Computed values

formula  space group  system  experimental value  theory  volume [A^3/atom]
tetragonal IrO2  #136  +1.5% uniaxial strain parallel to [001]  unstrained IrO2 (P42/mnm): volume 10.68 Å³/atom (diffraction)  SevenNet-0 (machine-learned potential)  11.0
monoclinic Y2SeS2  #12  -  -  DFT-PBEsol  25.9
tetragonal Ti2WIn  #123  -  -  DFT-HSE06  17.3
Sn2SiGeSe6  R3  -  -  AM05  24.2
orthorhombic Ga5AlN6  #65  ε_biax = -1% in the (001) plane  -  DFT-PBEsol  9.1
YSc2InN4  Pmmm  +1.5% biaxial strain in the (010) plane  -  TM  12.8
GeSi3C4  P-4m2  -1.5% uniaxial strain along [001]  -  DFT-r2SCAN  10.6
rhombohedral Pb3HgSTe3  #160  -  -  DFT (LDA)  28.7
tetragonal SrRu2GeAs  #107  ε_biax = +2% in the (001) plane  -  DFT-PBEsol  19.1
hexagonal La2GaAl2Ge  #187  ε_biax = -0.5% in the (0001) plane  -  HISS+SOC  23.7
hexagonal RbCsSc2Te4  #187  -  -  DFT (LDA)  32.7
rhombohedral Ti2ZnAl3  #166  -  -  DFT-r2SCAN  15.4